DFT results

Within PET-OMat-S (machine-learned potential), RuIr in P-6m2 (-3% biaxial strain in the (0001) plane) is found to have a volume per atom of 13.6 Å³/atom.

Within GFN1-xTB (tight binding), Al3P2As in No. 21 is found to have a volume per atom of 21.4 Å³/atom.

Within DFT-PBE, fluorite-type Al2Cu in No. 225 ((111) biaxial strain, ε = +1%) is found to have a volume per atom of 16.4 Å³/atom. Measurements on unstrained Al2Cu (I4/mcm) find a volume of 14.96 Å³/atom (diffraction).

ordered CdSe0.5Te0.5 in No. 160 was studied in DFT-PBEsol, where its volume per atom equals 31.2 Å³/atom.